DFT results

1. Cd2Zn2S3Se (Amm2): DFT-PBEsol hole mass (harmonic mean over directions) 0.287 m_e, shear modulus (Hill average) 23.29 GPa, Young's modulus (Hill average) 62.53 GPa, Poisson's ratio (Hill average) 0.342, longitudinal speed of sound in a polycrystal 4.464 km/s, transverse speed of sound in a polycrystal 2.186 km/s
2. Ag4I3Br (I-42m): GFN1-xTB (tight binding) mean electron mass 0.41 m_e
3. TaNb5N6 (P-62m): r2SCAN+D3(BJ) energy of formation -1.37 eV/atom
4. Ta2P (P-62m): DFT-PBEsol elastic constant C33 366.7 GPa, elastic constant C44 132.2 GPa, Poisson's ratio (Hill average) 0.321, longitudinal speed of sound in a polycrystal 5.098 km/s, transverse speed of sound in a polycrystal 2.621 km/s, elastic Debye temperature 352.2 K
5. zinc diphosphide (I4122): MN15-L hole mass (harmonic mean over directions) 0.286 m_e; vs experiment: ZnP2 (P21/c): hole mass = 4.27 m_e (along a, exciton reflectivity and transmission spectra)
6. HfZrMoAu (P4mm), in the HfZrMoRh lattice: DFT-HSE06 calculated band gap 0.00 eV
7. La2PtCuZn4 (Amm2): r2SCAN+SOC energy of formation -0.53 eV/atom
8. BaAuH3 (R3m): DFT (LDA) shear modulus (Hill average) 19.68 GPa, Young's modulus (Hill average) 49.90 GPa, elastic constant C11 83.90 GPa, elastic constant C12 31.15 GPa, elastic constant C13 15.18 GPa
9. BaSrCu2 (P4/mmm), on the lattice of BaSrZn2: DFT-r2SCAN density of states within about 0.2 eV of the Fermi level 0.842 states/eV per atom, mean Fermi velocity 4.386 10⁵ m/s, Drude plasma energy (mean over directions) 4.181 eV, Drude plasma energy (in the basal plane) 4.099 eV, Drude plasma energy (along c) 4.340 eV, resistivity times mean free path, ρλ (mean over directions) 15.30 10⁻¹⁶ Ω m²
10. chalcopyrite copper gallium ditelluride (I-42d): SCAN+rVV10 (remark: doubtful: it includes the strain energy of another functional's geometry) energy of formation -0.26 eV/atom; vs experiment: formation enthalpy = -168.2 kJ/mol
11. molybdenum triboride (R-3m), +2.4% equibiaxial strain in (0001), other strain components zero: HSE12s (remark: without LO-TO splitting) top optical phonon 890 cm-1
12. BaRu2S4O2 (C2): MACE-MPA-0 (machine-learned potential) (remark: doubtful: it relaxed to a cell whose proportions differ from the given one's by over 8%) shear modulus (Hill average) 7.81 GPa, Young's modulus (Hill average) 21.65 GPa, Poisson's ratio (Hill average) 0.386, longitudinal speed of sound in a polycrystal 3.069 km/s, transverse speed of sound in a polycrystal 1.325 km/s, elastic Debye temperature 162.3 K
13. MnPt5 (Cmmm): r2SCAN+rVV10 density of states within about 0.2 eV of the Fermi level 0.798 states/eV per atom, spin polarisation near the Fermi level 20.32 %, largest spin moment on one atom 4.138 μB
14. SrLaAsS (R3m), +1.8% [11-20]/[0001] shear strain: DFT-HSE06 calculated band gap 1.30 eV
15. MgPb5SSe5 (P2/m), biaxial ε∥ = +4.5%, (001) plane: DFT-HSE06 longest distance from S to its first shell of neighbours 3.090 Å, strain normal to the (001) plane -4.199 %
16. monoclinic HfO2 (P21/c): DFT-PBEsol lowest optical phonon at the zone centre (negative if imaginary) 118.3 cm⁻¹, mean lattice thermal conductivity at 300 K 12.98 W/(m K), mean lattice thermal conductivity at 300 K with a single isotope of each element 13.03 W/(m K); vs experiment: thermal conductivity = 1.14 W/(m K) (monoclinic)
17. SrBr2 (Fm-3m), on the lattice of BaBr2: revPBE0 calculated smallest direct gap 6.104 eV
18. HfPtNiZn (F-43m), +1% biaxial strain in the (111) plane: WC density of states within about 0.2 eV of the Fermi level 0.569 states/eV per atom, mean Fermi velocity 5.131 10⁵ m/s
19. Hf3NiN (Cmcm): PBEsol+DMFT largest lasting moment of a d shell in the paramagnet 0.044 μB, largest instantaneous moment of a d shell 1.062 μB, mass enhancement of the quasiparticles 1.062
20. Ag3BiS4 (I-42m), on the lattice of Ag3BiSe4: DFT-PBEsol lowest optical phonon at the zone centre (negative if imaginary) 49.43 cm⁻¹
21. V3Ru2Ir (C2/m): DFT-PBEsol lowest optical phonon at the zone centre (negative if imaginary) 11.89 cm⁻¹
22. Ga2CrN3 (C2/m): PET-OMat-S (machine-learned potential) elastic Debye temperature 707.6 K
23. ScCuSi (P-62m), on the lattice of ScRuSi: DFT-r2SCAN mean distance to the nearest neighbour 2.569 Å, mean distance from the Cu site to its 4 nearest neighbours 2.523 Å
24. Be3Zn3TeSe5 (Cm): DFT-r2SCAN (remark: doubtful) mean electron mass 0.36 m_e
25. wurtz-stannite Ag2CdSiS4, biaxial ε∥ = -1.2%, (010) plane: r2SCAN+D3(BJ)+SOC energy relative to the unstrained cell 1.265 meV/atom, mean in-plane stress, positive in tension -0.754 GPa
26. InAl3SbAs3 (Pm): DFT-r2SCAN mean electron mass 0.12 m_e
27. CuGeAsTe (R3m): DFT-PBEsol (remark: without LO-TO splitting) top optical phonon 245 cm-1
28. AgCOBr (Pmn21): rVV10 lowest optical phonon at the zone centre (negative if imaginary) 32.64 cm⁻¹
29. TiTaMg2 (P4/mmm), in the TiTaIn2 lattice: DFT-HSE06 calculated band gap 0.00 eV
30. TaMnIr2 (P4/mmm): HSEsol (remark: doubtful: it relaxed to a cell whose proportions differ from the given one's by over 8%) density of states within about 0.4 eV of the Fermi level 0.300 states/eV per atom, spin polarisation near the Fermi level -62.39 %, largest spin moment on one atom 4.051 μB
31. Sn2SSeTe2 (P3m1): rVV10 (remark: doubtful: it relaxed to a cell whose proportions differ from the given one's by over 8%) bulk modulus 40 GPa
32. Sc6Zn2HgAl3 (Cmmm): DFT-PBEsol longitudinal speed of sound in a polycrystal 5.307 km/s, transverse speed of sound in a polycrystal 2.930 km/s, elastic Debye temperature 364.7 K